Calculated properties

AlCrF6 (P4/mmm, No. 123), ↑↑↓ spin order / PBEsol+U / calculated VBM–CBM gap 3.05 eV
MoRb4S4 (P-43m, No. 215), applied [110]–[001] shear of +3.6% / GGA-PBEsol (remark: doubtful: the gap is so narrow that the bands may be inverted) / hole effective mass (harmonic mean over directions) 1.981 mₑ
In3VTi4 (I4/mmm, No. 139) / r²SCAN / incompressibility 118 GPa
GaCoGe (P4/nmm, No. 129) / GGA-PBEsol / D(E) averaged from about 0.2 eV below to about 0.2 eV above EF 0.416 states/eV per atom / spin polarisation of the electronic states near the Fermi level 21.92 % / polycrystalline shear modulus in the Voigt-Reuss-Hill approximation 75.58 GPa / VRH-averaged elastic modulus E 191.3 GPa / elastic stiffness constant C11 216.4 GPa / elastic stiffness constant C12 78.93 GPa
Ga4SnSb2Se (I-42m) / GGA-PBEsol / elastic stiffness constant C44 35.10 GPa / νH 0.263 / polycrystalline longitudinal elastic wave velocity vl 3.999 km s⁻¹ / polycrystalline transverse sound velocity 2.269 km s⁻¹ / elastic Debye temperature θD 248.5 K
HgNb4C2As (P-6m2, No. 187) / PET-OMAD-S (machine-learned potential) / polycrystalline shear modulus in the Voigt-Reuss-Hill approximation 93.71 GPa / VRH-averaged elastic modulus E 239.0 GPa / elastic stiffness constant C11 284.3 GPa / elastic stiffness constant C12 99.69 GPa / elastic stiffness constant C13 133.8 GPa / elastic stiffness constant C33 295.1 GPa
TaZr2Te6 (C2/m, No. 12) / r²SCAN+rVV10 / D(E) averaged from about 0.2 eV below to about 0.2 eV above EF 0.435 states/eV per atom
ZnNiCoTi (F-43m, No. 216) / HSEsol (remark: without LO-TO splitting) / highest-frequency Γ mode without LO–TO splitting 276 cm⁻¹
rhombohedral Al4C3 (R-3m), +3.38% shear strain between [0001] and [11-20] / GGA-PBEsol / electron effective mass 0.36 mₑ
IrMoTaSc (F-43m, No. 216) / GGA-PBEsol / volume 16.1 Å^3/atom
Hg2MgSeTe2 (Immm, No. 71), fixed MgCd2SeTe2 cell / HSE / D(E) averaged from about 0.2 eV below to about 0.2 eV above EF 0.285 states/eV per atom
TlLi2AsS4 (I-42m, No. 121) / TASK / median photon energy hν for optical transitions 7.058 eV
ordered NiIr2Ga0.5Al0.5 (P4/mmm, No. 123) / PBEsol+DMFT / calculated VBM–CBM gap 0.00 eV
ordered RbLiSe0.5Te0.5 (P4mm, No. 99) / HSE / calculated lowest direct band-gap energy E_dir 3.107 eV
Ba2PdS (P4/mmm) / PET-OMat-S (machine-learned potential) / ΔE relative to the R-3m configuration -4.528 meV/atom
Au2Nb3 (I4/mmm, No. 139), biaxially strained by +0.5% in the (001) plane / r²SCAN / unit cell dimension a 3.417 Å / c-axis lattice parameter 15.21 Å / ρ 12.58 g/cc / average nearest-neighbor distance 2.849 Å / shortest center-to-vertex distance in the Au coordination polyhedron 2.847 Å / first-shell Au bond distance (max.) 3.417 Å; vs measured: unstrained Au2Nb3 (I4/mmm): a = 3.38, c = 15.18 Å (diffraction)
SrCsP (P4/nmm, No. 129), fixed CsCaP cell / r²SCAN+D4 / calculated VBM–CBM gap 1.72 eV
CdGePSb (P1, No. 1), P1-ordered, unlike-pair fraction 58% / HSE (remark: doubtful: it includes the strain energy of another functional's geometry) / ΔE relative to the I212121 configuration -8.774 meV/atom
CsTiSe2 (C2/c), -2% biaxial strain in the (100) plane / PBEsol+DMFT / calculated VBM–CBM gap 0.00 eV
Pd3Ir3Fe (Cm, No. 8) / PET-OMat-S (machine-learned potential) (remark: not the ground state) / lowest optical-branch frequency at the BZ center (negative for an imaginary mode) 83.26 cm⁻¹
Fe3N2 (R-3c, No. 167) / HSE / calculated VBM–CBM gap 0.00 eV
ordered Ge1.75Si0.25C (P3m1, No. 156) / PET-MAD-S 1.6 (machine-learned potential) (remark: without LO-TO splitting) / highest-frequency Γ mode without LO–TO splitting 771 cm⁻¹
Mg2CrTaN4 (P2/m) / PBEsol+DMFT / highest long-lived on-site d-electron moment in the paramagnetic (PM) phase 2.840 Bohr magnetons / largest equal-time local magnetic moment of any d shell 3.066 Bohr magnetons
ordered Al0.25Ga0.75N (Pmm2, No. 25) / GFN1-xTB (tight binding) / volume 12.8 Å^3/atom